compound & symmetry & functional & remark & formation energy [eV/atom] & experiment \\
\hline
Hf-Zr compound Hf$_{7}$Zr$_{3}$ & Immm & SevenNet-l3i5 (machine-learned potential) & - & 0.05 & - \\
Ti-Mo-Bi compound Ti$_{4}$MoBi & C2/m & r²SCAN+SOC & doubtful: it includes the strain energy of another functional's geometry & -0.12 & - \\
Hf$_{2}$TaNbGe$_{2}$ (hafnium tantalum niobium germanide) & Immm & vdW-DF-cx & doubtful: it includes the strain energy of another functional's geometry & -0.63 & - \\
Hf4VGa3 & I4/mcm & hybrid DFT (HSE06) & doubtful: it includes the strain energy of another functional's geometry & -0.42 & - \\
Sc-Ru-Co compound Sc$_{3}$Ru$_{2}$Co & Cmmm & hybrid DFT (HSE06) & doubtful: it includes the strain energy of another functional's geometry & -0.55 & - \\
Ca2Cu3O5 & Cmmm & DFT-PBEsol & - & -1.61 & - \\
Cd$_{4}$ZnSeS$_{4}$ & P1 & hybrid DFT (HSE06) & - & -0.78 & - \\
Ni-Ti compound NiTi & Pnma & r²SCAN+rVV10 & - & -0.41 & NiTi (B2, Pm-3m): formation enthalpy -67 kJ/mol \\
PbTiO$_{3}$ (lead titanium oxide) & P2$_{1}$/m & DFT (LDA) & doubtful: it includes the strain energy of another functional's geometry & -2.52 & PbTiO3 (distorted CaTiO3 type, P4mm): formation enthalpy -286.5 kcal/mol (298 K) \\
TaFeAs & P-62m & DFT (r2SCAN) & doubtful: it relaxed to a cell whose proportions differ from the given one's by over 8% & -0.25 & - \\
Ti-Mn-Fe-Co compound TiMnFeCo & F$\bar{4}$3m & TM & doubtful: it includes the strain energy of another functional's geometry & -0.22 & - \\
Ta3W4 & I4/mmm & DFT (r2SCAN) & - & -0.10 & - \\
Ta-Mo compound Ta$_{5}$Mo$_{3}$ & P4/mmm & DFT-PBEsol & - & -0.16 & - \\
Ru-Ir-Co compound Ru$_{3}$Ir$_{2}$Co$_{5}$ & P3m1 & SevenNet-0 (machine-learned potential) & - & 0.11 & - \\
SrSbO$_{2}$Cl & P2$_{1}$/m & MACE-MPA-0 (machine-learned potential) & - & -2.23 & - \\
Ag3Zn3Al & P63/m & DFT (r2SCAN) & - & -0.04 & - \\
Zr-Mo-Ir compound Zr$_{2}$Mo$_{3}$Ir & P6$_{3}$/mmc & MS-B86bl & doubtful: it includes the strain energy of another functional's geometry & -0.36 & - \\
Ir-Rh-Co compound Ir$_{3}$Rh$_{3}$Co$_{10}$ & C2 & SOGGA & doubtful: it includes the strain energy of another functional's geometry & 0.10 & - \\
Mo$_{2}$TaSeS$_{5}$ & Cm & MACE-MPA-0 (machine-learned potential) & doubtful: it includes the strain energy of another functional's geometry & -0.89 & - \\
Sr$_{2}$Si (strontium silicide) & Pnma & PBEsol+D3(BJ) & doubtful: it includes the strain energy of another functional's geometry & -0.54 & formation enthalpy -119.1 kJ/mol (powder, 298 K, Knudsen effusion mass spectrometry and weight loss) \\
Pt$_{2}$Rh$_{2}$TiScMg$_{2}$ & P$\bar{4}$2m & MS-B86bl & doubtful: it includes the strain energy of another functional's geometry & -0.87 & - \\
Pt-Au compound Pt$_{4}$Au & I4/m & PET-OMAD-S (machine-learned potential) & - & 0.05 & - \\
fluorite-type PtSn2 & Fm-3m & MACE-MPA-0 (machine-learned potential) & - & -0.47 & - \\
Nb3C & Pmmn & MS0 & doubtful: it includes the strain energy of another functional's geometry & -0.30 & - \\